At the DFT (r2SCAN) level, Ag<sub>2</sub>Hg<sub>3</sub>S<sub>4</sub> (silver mercury sulfide) in I222 shows a formation energy of -0.16 eV/atom.
At the DFT (r2SCAN) level, H3 Sb1 Ti3 in Pm-3n (remark: metallic, and in good metals electrons carry most of the heat) shows a Debye mean of the sound speeds of 4.19 km/s, a highest sound speed in any direction of 6.86 km/s, a lowest sound speed in any direction of 3.51 km/s, an acoustic impedance of a polycrystal of 37.6 MRayl and a least lattice thermal conductivity at 300 K by Cahill's model of 1.30 W/(m K).
At the DFT (r2SCAN) level, intermetallic KMgBi in P4/nmm shows a density of 4.48 g/cm³ and a cohesive energy of 2.24 eV/atom.
At the r2SCAN+U+rVV10 level, Ti2SeBr4 in C2/m shows a volume of 27.0 Å³/atom.
According to r2SCAN+U, Mn<sub>2</sub>Nb<sub>2</sub>O<sub>9</sub> (manganese niobium oxide) in C2/m has a density of 5.22 g/cm³ and an energy above competing phases of 51 meV/atom.
At the r2SCAN+D4 level, LuOF in P21/c shows a density of 8.79 g/cm³ and an energy above competing phases of -19 meV/atom.
According to DFT (r2SCAN), Li<sub>4</sub>FeSb<sub>2</sub> (lithium iron antimonide) in P-4m2 has a largest atomic moment of 2.99 μB, a magnetisation of 0.00 T, a size of the spin polarisation at Fermi level of 0.0 % and a lead of parallel spins over the best other order of -195 meV per magnetic atom.
At the the Wannier-Mott model (on r2SCAN's masses and permittivity) level, SrZn2P2 in P-3m1 shows a calculated binding energy of the exciton that the optical gap counts of 0.02 eV.
According to r2SCAN+U, CuFe<sub>2</sub>O<sub>3</sub> (copper iron oxide) in R3m has a net magnetic moment of 0.00 μB/atom.
At the r2SCAN+rVV10 level, BaTcBr<sub>6</sub> (barium technetium bromide) in R-3m shows a largest atomic moment of 2.15 μB, a magnetisation of 0.00 T and a lead of parallel spins over the best other order of -15 meV per magnetic atom.
At the r2SCANh level, Ga1 Ge1 Na3 O5 in Pna2<sub>1</sub> shows a calculated least direct gap of 4.38 eV, a density of 3.61 g/cm³ and an energy above competing phases of 5 meV/atom.
At the DFT (r2SCAN) level, K<sub>2</sub>Y<sub>4</sub>Cu<sub>4</sub>Se<sub>9</sub> (potassium yttrium copper selenide) in C2/m shows a volume of 23.9 Å³/atom.
According to DFT (r2SCAN), CuMnO3F in Imma has a volume of 9.5 Å³/atom.
At the r2SCAN+rVV10 level, intermetallic Cs<sub>2</sub>PbSn in C2/c shows a formation energy of -0.41 eV/atom.
At the a Pourbaix diagram (r2SCAN+U, with tabulated energies of ions and oxides) level, F7 Ni1 O1 Ru1 in C2/m (pH: 7) shows a driving force to decompose in water at pH 7 and 1.23 V of 0.62 eV per atom, a share of its atoms other than O and H that dissolve or leave as gas at pH 7 and 1.23 V of 78 % and a volume of the solids with oxygen that it turns into at pH 7 and 1.23 V, over its own of 0.4.
According to hybrid DFT (HSE06), CsKPt in P63/mmc has a calculated least direct gap of 2.13 eV.
At the DFT (r2SCAN) level, Hf1 O6 Sr1 Te1 in P312 shows a density of 6.12 g/cm³, an energy above competing phases of 14 meV/atom and a cohesive energy of 5.61 eV/atom.
At the r2SCAN+U level, NiCoMnF6 in P42nm shows a volume of 12.0 Å³/atom.
At the r2SCAN+rVV10 level, PbPdTe in P213 shows a volume of 24.6 Å³/atom.
At the DFT-PBEsol level, Ba<sub>2</sub>Cu<sub>4</sub>Zr<sub>3</sub>S<sub>10</sub> (barium copper zirconium sulfide) in C2/m shows a calculated least direct gap of 0.21 eV.
According to r2SCAN+D4, C6H3N2Br5 in P1 has a density of 2.80 g/cm³ and an energy above competing phases of 387 meV/atom.
According to vdW-DF3-opt2, LaThTe<sub>6</sub> (lanthanum thorium telluride) in Amm2 has a density of 7.46 g/cm³, an energy above competing phases of -23 meV/atom and a states at Fermi level of 0.24 per eV per atom.
At the DFT (r2SCAN) level, K<sub>4</sub>IrO<sub>5</sub> (potassium iridium oxide) in I4 shows a density of 4.09 g/cm³, an energy above competing phases of 22 meV/atom and a cohesive energy of 3.82 eV/atom.
According to r2SCAN+rVV10, GdBi in Fm-3m has a density of 9.52 g/cm³, an energy above competing phases of -192 meV/atom, a cohesive energy of 4.52 eV/atom and a states at Fermi level of 0.12 per eV per atom.